First-principles data

crystal	symmetry	case	theory	remark	result	experiment
fcc gold	-	-	PBEsol	-	electronic density of states near the Fermi level (within about 0.2 eV) 0.283 states/eV per atom; average Fermi velocity 13.39 10⁵ m/s; modulus of rigidity (Hill average) 24.73 GPa; VRH Young's modulus 70.87 GPa; C11 194.4 GPa; C12 167.0 GPa	shear modulus 28.5 GPa (polycrystal, hard drawn), Young's modulus 78.5 GPa (fcc), C11 186 GPa (fcc, single crystal, 298 K), C12 157 GPa (single crystal, 298 K, adiabatic)
HfZrN₂	P4/mmm, #123	-	LDA	-	electronic density of states near the Fermi level (within about 0.2 eV) 0.318 states/eV per atom; average Fermi velocity 9.890 10⁵ m/s	-
Hf₂Nb	P3̄m1, #164	under 1 GPa pressure	PW91	-	electronic density of states near the Fermi level (within about 0.2 eV) 0.937 states/eV per atom	-
CrB-type zirconium monosilicide	-	(010) plane strained biaxially by -1.5%	PBE	-	electronic density of states near the Fermi level (within about 0.2 eV) 0.276 states/eV per atom; total energy per atom referenced to zero strain 8.527 meV/atom; avg. in-plane stress (+ = tension) -5.293 GPa	-
WAl₃	I4/mmm, #139	-	PBEsol	-	electronic density of states near the Fermi level (within about 0.2 eV) 0.666 states/eV per atom	-
Fe₃Co₃Ga₂C	P4mm, #99	-	PBE	-	electronic density of states near the Fermi level (within about 0.2 eV) 0.677 states/eV per atom; degree of spin polarisation around E_F -58.08 %; highest spin moment of any atom 2.455 Bohr magnetons	-
In₂CuSn	Fm3̄m, #225	cell parameters taken from Ag₂CuSn	PBE	doubtful	electronic density of states near the Fermi level (within about 0.2 eV) 0.449 states/eV per atom; average Fermi velocity 9.560 10⁵ m/s	-
CsCl-type ruthenium monoaluminide	-	-	LDA	-	electronic density of states near the Fermi level (within about 0.2 eV) 0.757 states/eV per atom; average Fermi velocity 5.803 10⁵ m/s; modulus of rigidity (Hill average) 119.0 GPa; VRH Young's modulus 305.0 GPa; C11 357.4 GPa; C12 170.1 GPa	shear modulus 106 GPa (polycrystal, experimental column of Table 8), Young's modulus 267 GPa
RhPtAl₂	P4/mmm, #123	-	r2SCAN	-	electronic density of states near the Fermi level (within about 0.2 eV) 0.382 states/eV per atom; average Fermi velocity 6.110 10⁵ m/s	-
half-Heusler MgPtSb	-	-	r2SCAN	-	electronic density of states near the Fermi level (within about 0.2 eV) 0.391 states/eV per atom; average Fermi velocity 8.493 10⁵ m/s	-
Au4VO4	I-42m	-	LDA	-	electronic density of states near the Fermi level (within about 0.2 eV) 0.360 states/eV per atom	-
ZnGeS₂	P4mm, #99	cell parameters taken from ZnSnS₂	rev-vdW-DF2	doubtful	electronic density of states near the Fermi level (within about 0.2 eV) 0.159 states/eV per atom	-
LuMg₃	Pm3̄m, #221	-	revPBE	-	electronic density of states near the Fermi level (within about 0.2 eV) 0.787 states/eV per atom; average Fermi velocity 5.462 10⁵ m/s	-
LuScMn₂O₆	P3̄m1, #164	-	PBEsol	-	electronic density of states near the Fermi level (within about 0.2 eV) 0.133 states/eV per atom; degree of spin polarisation around E_F -22.75 %; highest spin moment of any atom 3.497 Bohr magnetons	-
CsCl-type ruthenium monosilicide	-	-1.5% uniaxial strain parallel to [001]	r2SCAN	doubtful	electronic density of states near the Fermi level (within about 0.2 eV) 0.115 states/eV per atom	-
TaWSe₂Te₂	P6̄m2, #187	-	MS2	-	electronic density of states near the Fermi level (within about 0.2 eV) 0.497 states/eV per atom	-
TiCo	Pm-3m	-1.5% biaxial strain in the (001) plane	r2SCAN	-	electronic density of states near the Fermi level (within about 0.2 eV) 0.609 states/eV per atom; average Fermi velocity 4.217 10⁵ m/s; degree of spin polarisation around E_F 64.94 %; highest spin moment of any atom 1.333 Bohr magnetons; total energy per atom referenced to zero strain 6.571 meV/atom; avg. in-plane stress (+ = tension) -4.773 GPa	-
CdSiSbCl	P3m1, #156	-	r²SCAN+rVV10	-	electronic density of states near the Fermi level (within about 0.2 eV) 0.498 states/eV per atom	-
PtPd2Cd	C2/m	+2.25% biaxial strain in the (100) plane	PBEsol	-	electronic density of states near the Fermi level (within about 0.2 eV) 0.866 states/eV per atom; average Fermi velocity 3.198 10⁵ m/s; avg. in-plane stress (+ = tension) 5.589 GPa	-
Co₃Ag₃Sn₂	P4mm, #99	under 10 GPa pressure	LDA	-	electronic density of states near the Fermi level (within about 0.2 eV) 0.876 states/eV per atom; degree of spin polarisation around E_F -33.21 %; highest spin moment of any atom 0.457 Bohr magnetons	-
Hf₂TiMoSi₄	Pmmm, #47	under 9 GPa pressure	PBEsol	doubtful	electronic density of states near the Fermi level (within about 0.2 eV) 0.565 states/eV per atom	-
ZrTiPd₂Si₄	Pm, #6	(100) plane strained biaxially by -1%	vdW-DF-C09	-	electronic density of states near the Fermi level (within about 0.2 eV) 0.310 states/eV per atom	-
hexagonal molybdenum monophosphide	-	-3% biaxial strain in (101̄0), no Poisson relaxation	vdW-DF-cx	-	electronic density of states near the Fermi level (within about 0.2 eV) 0.366 states/eV per atom; average Fermi velocity 6.543 10⁵ m/s; total energy per atom referenced to zero strain 49.97 meV/atom; avg. in-plane stress (+ = tension) -19.96 GPa	-
Co₂AlSi₂	P3̄m1, #164	under +3.38% shear between [112̄0] and [0001]	PBEsol	-	electronic density of states near the Fermi level (within about 0.2 eV) 0.304 states/eV per atom	-